Computed values

Task: estimate the SevenNet-0+D3(BJ) (machine-learned potential) result for tetragonal Ba4Zr2HfPbO12 (I4/mmm).
Answer: formation energy -3.01 eV/atom

Task: estimate the MACE-MPA-0 (machine-learned potential) result for a sheet of CrSbS3 (P3m1) (1 layer) (remark: doubtful: it includes the strain energy of another functional's geometry).
Answer: formation energy -0.29 eV/atom

Q: What does PBE give for trigonal In3AlN4 (P3m1) (remark: doubtful: it includes the strain energy of another functional's geometry)?
A: The formation energy is -0.19 eV/atom.

Q: What does PET-OMat-S+D3(BJ) (machine-learned potential) give for RhSb3 (Im-3)?
A: The formation energy is -0.37 eV/atom.
In the lab, it shows a formation enthalpy of -135.2 kJ/mol (powder, high-temperature direct synthesis calorimetry).

Task: estimate the SevenNet-0 (machine-learned potential) result for HfTiC (R3m).
Answer: formation energy -0.67 eV/atom

Q: What does PET-OMat-S (machine-learned potential) give for rhombohedral Au3Y3Se4S2 (R3)?
A: The formation energy is -1.07 eV/atom.

Q: What does PET-MAD-S 1.6+D3(BJ) (machine-learned potential) give for monoclinic Bi2TeSe2 (C2/m)?
A: The formation energy is -0.41 eV/atom.
Experimentally, Bi2TeSe2 (R-3m) has a formation enthalpy of -128 kJ/mol, or -0.265 eV/atom.

Q: What does PET-OMAD-S (machine-learned potential) give for a freestanding sheet of monoclinic HfSnSe4 (C2/m) (1 monolayer) (remark: doubtful: it includes the strain energy of another functional's geometry)?
A: The formation energy is -0.78 eV/atom.

Task: estimate the optB88-vdW result for rhombohedral GeSe (R3m) (remark: doubtful: it includes the strain energy of another functional's geometry).
Answer: formation energy -0.30 eV/atom
Measurements on GeSe (Pnma) find a formation enthalpy of -50.3 kJ/mol (298.15 K).

Task: estimate the PET-OMat-S (machine-learned potential) result for triclinic AlInGa4P3As3 (P1).
Answer: formation energy -0.36 eV/atom

Task: estimate the r2SCAN+rVV10 result for LaYTa2O8 (C2) (remark: doubtful: it includes the strain energy of another functional's geometry).
Answer: formation energy -3.61 eV/atom

Task: estimate the PBEsol result for K2NiF4-type Ba2PbO4.
Answer: formation energy -2.08 eV/atom

Task: estimate the TPSS result for orthorhombic Mg6SiGe2 (Immm).
Answer: formation energy -0.25 eV/atom

Task: estimate the PW91 result for orthorhombic Cs4HFI2 (Cmmm) (remark: doubtful: it includes the strain energy of another functional's geometry).
Answer: formation energy -1.50 eV/atom

Task: estimate the SevenNet-l3i5 (machine-learned potential) result for rhombohedral Ga2CO (R3m).
Answer: formation energy -0.50 eV/atom

Task: estimate the MACE-MPA-0 (machine-learned potential) result for hexagonal BaNbO3 (P63/mmc).
Answer: formation energy -2.88 eV/atom

Task: estimate the LDA result for orthorhombic ZrTiSi2 (Pmc21) (remark: doubtful: it includes the strain energy of another functional's geometry).
Answer: formation energy -0.88 eV/atom

Task: estimate the PBEsol result for orthorhombic TaReS2Te2 (Imm2).
Answer: formation energy -0.58 eV/atom

Q: What does r2SCAN+D3(BJ) give for monoclinic InAlGaSbAs2 (C2) (remark: doubtful: it includes the strain energy of another functional's geometry)?
A: The formation energy is -0.34 eV/atom.

Task: estimate the PBE result for InGa2Al2Sb5 (R3m) (remark: doubtful: it includes the strain energy of another functional's geometry).
Answer: formation energy -0.13 eV/atom

Q: What does PBEsol give for orthorhombic Hf2Nb3 (Fmmm) (remark: doubtful: it includes the strain energy of another functional's geometry)?
A: The formation energy is 0.11 eV/atom.

Q: What does PBEsol give for orthorhombic Pd2InSb (Pmn21)?
A: The formation energy is -0.49 eV/atom.

Q: What does MACE-MPA-0 (machine-learned potential) give for CoPtNi2Si4 (P21/m)?
A: The formation energy is -0.55 eV/atom.

Q: What does PET-MAD-S 1.6 (machine-learned potential) give for a freestanding sheet of monoclinic Hf2ZrS2Se4 (Cm) (1 monolayer) (remark: doubtful: it includes the strain energy of another functional's geometry)?
A: The formation energy is -1.62 eV/atom.